First-principles data

With r2SCAN, we obtain for TaBiCa2O6 in Amm2, No. 38 an electron band mass of 0.84 m_e.
Calculations on TlGaTe2 (thallium gallium ditelluride) in Ama2, No. 40 (on the lattice of CsGaTe2) with PBEsol yield a direction-averaged hole mass mh (harmonic mean) of 0.565 m_e. In the lab, unstrained TlGaTe2 (I4/mcm) shows a hole mass of 0.73 m_e (Hall effect analysis).
Calculations on TiLi2Na2S2O2 in C2/m, No. 12 with TASK yield an optical transition energy (median) of 5.304 eV.
Calculations on YS (yttrium monosulphide) in P63/mmc, No. 194 (started as NiAs type) with PBEsol yield a formation energy of -2.04 eV per atom.
Calculations on B2 NiMn in Pm-3m with PBEsol yield a cell volume per atom of 11.8 Å^3/atom. Experiment gives NiMn (Pm-3m) a volume of 13.23 Å³/atom (diffraction).
Calculations on C10H14O4Pt in P-1, No. 2 with LDA (remark: doubtful) yield an electron band mass of 2.48 m_e.
With rVV10, we obtain for C4H5BrIN3 in P-1, No. 2 a formation energy of -0.18 eV per atom.
With PET-OMat-S (machine-learned potential), we obtain for ordered PbSe0.8Te0.2 in I4/m, No. 87 an elastic modulus C44 of 11.82 GPa, a Poisson's ratio (Voigt–Reuss–Hill average) of 0.287, a longitudinal sound velocity vl (polycrystalline) of 2.998 km s⁻¹, an isotropic aggregate VS of 1.639 km s⁻¹ and a Debye temperature derived from elastic moduli of 173.0 K.
Calculations on InCuLa in P63/mmc, No. 194 with PET-MAD-S 1.6 (machine-learned potential) (remark: without LO-TO splitting) yield a top zone-centre optical mode of 172 1/cm.
With LDA+SOC, we obtain for Fe5Hf in F-43m, No. 216 (-2% biaxial strain in the (001) plane) a DOS within ~0.2 eV of EF of 1.247 states/eV per atom, a maximum local spin moment of 2.613 μB and a maximum magnitude of the site-projected orbital moment of 0.096 μB.
Calculations on B7As3Sb4 in R3, No. 146 with PBEsol yield an electron band mass of 0.30 m_e.
Calculations on Ag2Pt5V in I4/mmm, No. 139 with PET-OMat-S (machine-learned potential) yield a Voigt–Reuss–Hill shear modulus of 60.49 GPa, an aggregate Young's modulus Y (VRH) of 163.2 GPa, an elastic modulus C11 of 245.6 GPa, an elastic modulus C12 of 152.3 GPa, an elastic modulus C13 of 151.9 GPa and an elastic modulus C33 of 220.8 GPa.
Calculations on GaIn5Sb5As in P3m1, No. 156 with PBEsol+D3 yield a cell volume per atom of 31.7 Å^3/atom.
Calculations on TlAsH4 in C2, No. 5 with PET-OMat-S (machine-learned potential) yield a formation energy of 0.25 eV per atom.
Calculations on SrTi2O4 in Cmcm (on the lattice of CaTi2O4) with PBEsol+DMFT yield a calculated band gap Eg of 0.00 eV.
Calculations on YAgS2O8 in C2/m, No. 12 with r2SCAN0 yield a calculated band gap Eg of 6.39 eV.